At the DFT-r2SCAN level, HgTe (space group No. 216) shows an atomic volume of 35.5 Å3/atom. Experimentally, it has a volume of 33.50 Å³/atom (diffraction).
According to MACE-MPA-0 (machine-learned potential), Sc2YAl3O9 (space group No. 65) has an atomic volume of 9.9 Å3/atom.
At the PBE+D3(BJ) level, WPCl (space group P-6m2) shows an atomic volume of 16.9 Å3/atom.
At the DFT-PBEsol level, ordered PbZr0.5Ti0.5O3 (space group No. 87) shows an atomic volume of 13.0 Å3/atom.
According to PBE+U, ordered Sn0.5Si0.5O2 (space group No. 5) has an atomic volume of 17.6 Å3/atom.
According to SevenNet-l3i5 (machine-learned potential), HfSn3O8 (space group No. 6) has an atomic volume of 19.0 Å3/atom.
At the EAM (force field) level, FePt3Ni2 (space group No. 10) ((001) biaxial strain, ε = -1.6%) shows an atomic volume of 12.5 Å3/atom.
According to SevenNet-0+D3(BJ) (machine-learned potential), Ce3ZrO8 (space group No. 15) has an atomic volume of 12.9 Å3/atom.
At the CHGNet 0.3.0 (machine-learned potential) level, ordered Sn0.5Si0.5SSe (space group No. 5) ((001) biaxial strain, ε = +1.5%) shows an atomic volume of 28.1 Å3/atom.
At the PET-MAD-S 1.6 (machine-learned potential) level, LaNi2P2 (space group No. 139) (uniaxial strain ∥ [110]: -1%) (remark: doubtful: it relaxed to a cell whose proportions differ from the given one's by over 8%) shows an atomic volume of 15.7 Å3/atom. Experimentally, unstrained LaNi2P2 (I4/mmm) has a volume of 15.47 Å³/atom (diffraction).
At the DFT-PBEsol level, YSc2In2N5 (space group No. 166) (R-3m-ordered, unlike-pair fraction 0%) shows an atomic volume of 12.4 Å3/atom.
At the SevenNet-0 (machine-learned potential) level, HfTi3Si4 (space group Pm) shows an atomic volume of 15.6 Å3/atom.
According to PBE+U, Ag3CrO3 (space group No. 136) has an atomic volume of 14.4 Å3/atom.
At the DFT-PBE level, Hf2ZrNbO8 (space group No. 25) (uniaxial strain ∥ [100]: +1.5%) shows an atomic volume of 11.3 Å3/atom.
According to MACE-MPA-0 (machine-learned potential), TaP (space group P63/mmc) (at 2.5 GPa) has an atomic volume of 15.2 Å3/atom.
According to PET-OMat-S (machine-learned potential), ordered Ge2.5Si0.5N4 (space group No. 82) ((001) biaxial strain, ε = -0.5%) has an atomic volume of 11.3 Å3/atom.
According to DFT-PBEsol, HfWO5 (space group No. 26) has an atomic volume of 19.2 Å3/atom.
According to DFT-PBE, Ni3RhAl4 (space group No. 229) has an atomic volume of 12.6 Å3/atom.
At the DFT (LDA) level, PbSnSTe (space group No. 160) ((0001) biaxial strain, ε = -0.5%) shows an atomic volume of 27.2 Å3/atom.
According to PET-OMat-S+D3(BJ) (machine-learned potential), Tl2Al2SSe3 (space group P3m1) has an atomic volume of 26.1 Å3/atom.
According to rigid-ion Morse (force field), CoNiO2 (space group P2/m) (remark: doubtful) has an atomic volume of 9.4 Å3/atom.
At the SCAN level, ZrN (space group P63/mmc) (-0.5% biaxial strain in the (11-20) plane) shows an atomic volume of 11.9 Å3/atom. Experimentally, unstrained ZrN (Fm-3m) has a volume of 11.99 Å³/atom (diffraction).
At the DFT-PBE level, Si2GeO6 (space group C222) (-0.8% biaxial strain in the (001) plane) shows an atomic volume of 14.8 Å3/atom.
According to DFT-PBE, ordered K3Ta0.5Nb0.5Se8 (space group No. 5) ((001) biaxial strain, ε = -2%) has an atomic volume of 31.2 Å3/atom.
At the DFT-PBEsol level, AlB2-type ZrB2 (space group P6/mmm) shows an atomic volume of 10.1 Å3/atom. Experiment gives ZrB2 (P6/mmm) a volume of 10.18 Å³/atom (diffraction).
According to PBE+D3(BJ), ordered W0.5Mo0.5Se2 (space group No. 6) has an atomic volume of 20.3 Å3/atom.
At the DFT-PBE level, SrAl2Si2 (space group No. 164) shows an atomic volume of 22.8 Å3/atom.
According to DFT-PBE, ordered Cd0.6Hg0.4Te (space group No. 160) has an atomic volume of 36.5 Å3/atom.
At the DFT-PBEsol level, wurtzite GaSb (space group No. 186) shows an atomic volume of 28.5 Å3/atom.
At the DFT-PBE level, PdAg2Cu3Sn2 (space group No. 6) (uniaxial strain ∥ [100]: -2.4%) shows an atomic volume of 16.4 Å3/atom.
At the DFT-PBEsol level, α-cristobalite SiO2 (space group P41212) (remark: doubtful) shows an atomic volume of 15.0 Å3/atom. When it is measured, the volume is 14.11 Å³/atom (10 K, diffraction).
At the DFT-PBEsol level, Pb2SnNb3O9 (space group No. 164) ((0001) biaxial strain, ε = +1.6%) shows an atomic volume of 13.2 Å3/atom.